Computed values

At the DFT (LDA) level, GaPSSe$_3$ (space group P1, #1) shows a calculated VBM–CBM gap of 1.51 eV. At the GW (G₀W₀@r2SCAN) level, NaIrTe$_2$ (space group R3m, #160) shows a calculated VBM–CBM gap of 1.16 eV. At the HSE12s level, K$_2$LiIrCl$_6$ (space group I4/m, #87) shows a calculated VBM–CBM gap of 3.55 eV. According to AM05, Cs$_4$HCl$_2$Br (space group P2/m, #10) has a calculated VBM–CBM gap of 3.29 eV. According to DFT-HSE06, BAl$_4$As$_4$Sb (space group Imm2, #44) has a calculated VBM–CBM gap of 1.10 eV. At the sX-LDA level, Sc3Te2Se (space group P-3m1) (-4.5% uniaxial strain along [0001], other dimensions held) shows a calculated VBM–CBM gap of 0.00 eV. When Bi2Te2S (R-3m) is measured, the band gap is 0.22 eV (polycrystal, from the Seebeck coefficient against temperature). According to M06-HF, tetradymite (Bi$_2$Te$_2$S) (space group R-3m, #166) has a calculated VBM–CBM gap of 5.22 eV. At the DFT-PBEsol level, MgSc2Zn (space group Cmmm) shows a calculated VBM–CBM gap of 0.00 eV. Experiment gives unstrained ZnTiO3 (R-3) a band gap of 3.1 eV. According to DFT-HSE06, LiNbO3-type zinc metatitanate (-1.5% uniaxial strain parallel to [0001]) has a calculated VBM–CBM gap of 4.57 eV. At the DFT-HSE06 level, LiTlO$_2$ (space group P3m1, #156) shows a calculated VBM–CBM gap of 2.13 eV. According to DFT (LDA), HfZrZnN (space group C2/m, #12) has a calculated VBM–CBM gap of 0.00 eV. At the DFT-HSE06 level, Ge2ZrTiO8 (space group Cmm2) shows a calculated VBM–CBM gap of 3.62 eV. According to DFT-r2SCAN, RbLiCd$_3$O$_4$ (space group Cm, #8) (-0.5% uniaxial strain parallel to [010]) has a calculated VBM–CBM gap of 1.21 eV. According to DFT-r2SCAN, ordered Cd$_{0.6}$Hg$_{0.4}$Se (space group R3m, #160) ((10-10) plane strained biaxially by +1%, remaining dimensions unchanged) (remark: doubtful: the gap is so narrow that the bands may be crossed or inverted) has a calculated VBM–CBM gap of 0.14 eV. According to DFT-HSE06, ScTi2PtN (space group I4/mcm) has a calculated VBM–CBM gap of 0.00 eV. At the revPBE0 level, Li$_2$MgCdAs$_2$ (space group P-4m2, #115) shows a calculated VBM–CBM gap of 2.34 eV.